HSEsol gives TaScMg2O6 [R3, #146] a calculated smallest direct gap of 6.133 eV.
WC gives HgZnTe2 [P3m1, #156] (-3% (11-20) biaxial strain) a calculated smallest direct gap of 0.196 eV.
PBE0 predicts that InAl3Sb4 [Pmm2] has a calculated smallest direct gap of 2.330 eV.
HSE predicts that Bi2GeSb2Te7 [P-3m1, #164] has a calculated smallest direct gap of 0.694 eV.
HSE gives In2CaS3O [Cm, #8] (using the CaBi2S3O cell parameters) a calculated smallest direct gap of 2.325 eV.
LAK predicts that C54 Al2Ru (-0.75% strain applied along the [010] axis) has a calculated smallest direct gap of 1.363 eV.
GW (G₀W₀@r2SCAN) gives Zr3SeS5 [R3, #146] a calculated smallest direct gap of 2.253 eV.
DD-PBE0 gives TiZrO4 [C2, #5] (+1.5% (001) biaxial strain) a calculated smallest direct gap of 5.131 eV. As measured, unstrained TiZrO4 (alloy, Pbcn) has a band gap of 3.65 eV (diffuse reflectance at room temperature).
DSH predicts that Au3VSe4 [P-43m] (+0.75% biaxial strain in the (110) plane) has a calculated smallest direct gap of 1.863 eV.
r2SCAN+rVV10+SOC predicts that PbAgSeF [P4/nmm, #129] (-0.5% (001) biaxial strain) has a calculated smallest direct gap of 1.781 eV.
DSH gives BeGeN2 [I-42d, #122] (under biaxial strain of +1.6% in the (100) plane, other dimensions fixed) a calculated smallest direct gap of 5.091 eV. As measured, unstrained BeGeN2 (Pmc21) has a band gap of 4.9 eV (powder, diffuse reflectance).
HSE03 predicts that Pb3ZnSTe2Se [Pm] (+2.4% uniaxial strain along [001], other dimensions held) has a calculated smallest direct gap of 1.250 eV.